Task: estimate the HSE06@PBE result for Mg2ZnO3 (P-3m1).
Answer: theoretical max. energy gap near E_F 4.985 eV and theoretical HOMO-LUMO gap 4.985 eV

Q: What does PBE give for a neutral vacant Hf site in HfZrO4 (P-4m2) (24-atom host supercell)?
A: The theoretical max. energy gap near E_F is 3.000 eV and the theoretical HOMO-LUMO gap is 0.338 eV.

Task: estimate the PBE0@PBE result for Hg2SiO4 (Fddd).
Answer: theoretical max. energy gap near E_F 3.356 eV and theoretical HOMO-LUMO gap 3.356 eV

Task: estimate the PBE result for a substitutional Sb impurity at the Zn site in NaYZnN2 (I4mm) (sublattice concentration 1/5).
Answer: theoretical max. energy gap near E_F 0.261 eV and theoretical HOMO-LUMO gap 0.000 eV

Task: estimate the PBE result for a substitutional N impurity at the O site (5-fold site) in Na3SbO4 (P2/c) (6.25% N doping).
Answer: theoretical max. energy gap near E_F 0.584 eV and theoretical HOMO-LUMO gap 0.584 eV

Task: estimate the PBE result for antifluorite Na2S (Fm-3m).
Answer: theoretical max. energy gap near E_F 2.466 eV and theoretical HOMO-LUMO gap 2.466 eV

Task: estimate the PBE result for BaZrO3 (Cmmm) (ε_biaxial = +1.2%, strain plane (110)).
Answer: theoretical max. energy gap near E_F 3.037 eV and theoretical HOMO-LUMO gap 3.037 eV
Experiment gives unstrained BaZrO3 (cubic perovskite, Pm-3m) a band gap of 5.3 eV.

Task: estimate the revPBE result for a neutral vacant O site (site 3 of 4) in ZrTiO4 (P21/m) (24-atom host supercell).
Answer: theoretical max. energy gap near E_F 2.886 eV and theoretical HOMO-LUMO gap 0.730 eV
In the lab, undoped ZrTiO4 (alloy, Pbcn) shows a band gap of 3.65 eV (diffuse reflectance at room temperature).